Calculated properties

crystal; symmetry; measured; method; remark; result
Cs₃NbF₈; P6₃mc; -; HSE06; -; "computed lowest direct bandgap 5.21 eV; computed Eg^SOC 5.18 eV"
CsCeZnTe₃; Cmcm; -; HSE06; -; computed lowest direct bandgap 2.32 eV
LaGdS₃; Pnma; -; HSE06; -; computed lowest direct bandgap 1.64 eV
Bi₄MnSe₇; Cm; -; HSE06; -; computed lowest direct bandgap 1.31 eV
cotunnite (PbCl₂); -; band gap 4.86 eV (orthorhombic, 5 K, from n=1 and n=2 excitons, assumed hydrogenic, exciton series), band gap 4.86 eV (probably a direct gap, at an unstated temperature, from optical spectra, on microcrystals embedded in NaCl); HSE06; -; "computed lowest direct bandgap 4.97 eV; computed Eg^SOC 4.14 eV; computed minimum direct band gap with spin-orbit coupling 4.30 eV"
Te; P6₃mc; "Te (P3121): band gap 0.33 eV; Te (hexagonal, P3121): band gap 0.33 eV"; HSE06; -; "computed lowest direct bandgap 0.37 eV; computed Eg^SOC 0.19 eV; computed minimum direct band gap with spin-orbit coupling 0.21 eV"
RbCr(SeO₄)₂; P3̄; -; r2SCAN; -; computed lowest direct bandgap 2.89 eV
PbGa₂I₆; R3; -; HSE06; -; "computed lowest direct bandgap 2.88 eV; computed Eg^SOC 2.35 eV; computed minimum direct band gap with spin-orbit coupling 2.44 eV"
NaLiTcBr₆; P3̄1c; -; HSE06; -; computed lowest direct bandgap 2.69 eV
BaMnPtO₆; P312; -; HSE06; -; computed lowest direct bandgap 1.56 eV
Cs₃SmF₆; C2/m; -; HSE06; 4f levels left out; computed lowest direct bandgap 8.02 eV
RbGaS₂; C2/c; -; HSE06; -; "computed lowest direct bandgap 3.85 eV; computed Eg^SOC 3.85 eV"
vacancy-ordered double perovskite Rb₂TiCl₆; -; -; HSE06; -; "computed lowest direct bandgap 3.48 eV; computed Eg^SOC 3.43 eV"
C₁₂H₁₂N₄NiO₄; Fddd; -; HSE06; -; computed lowest direct bandgap 3.66 eV
Sr2InRuO6; P21/c; -; HSE06; -; computed lowest direct bandgap 2.66 eV
KEuHgBi; F4̄3m; -; r2SCAN+rVV10; -; "computed lowest direct bandgap 0.39 eV; computed Eg^SOC 0.22 eV"
Ba₃Cu₂Al₂F₁₆; P2₁; -; HSE06; -; computed lowest direct bandgap 5.09 eV
C₁₂H₁₀Cl₂N₆O₈; P1̄; -; HSE06; -; "computed lowest direct bandgap 2.99 eV; computed Eg^SOC 2.99 eV"
C₁₅H₉BrMnN₃O₃; P1̄; -; HSE06; -; "computed lowest direct bandgap 3.04 eV; computed Eg^SOC 2.97 eV"
Hg3Sb2Br2; P-1; -; r2SCAN+rVV10; -; "computed lowest direct bandgap 1.00 eV; computed Eg^SOC 0.20 eV"
Na₃BiCl₆; R3̄; -; HSE06; -; "computed lowest direct bandgap 5.17 eV; computed Eg^SOC 3.83 eV; computed minimum direct band gap with spin-orbit coupling 4.02 eV"
AcS₂; P2₁/c; -; HSE06; -; "computed lowest direct bandgap 2.24 eV; computed Eg^SOC 1.72 eV; computed minimum direct band gap with spin-orbit coupling 2.22 eV"
Mn3W(PO4)6; R3; -; r2SCAN+U; -; "computed lowest direct bandgap 2.07 eV; computed Eg^SOC 2.05 eV"
RbLi2(OH)3; P21/m; -; r2SCAN; -; computed lowest direct bandgap 5.34 eV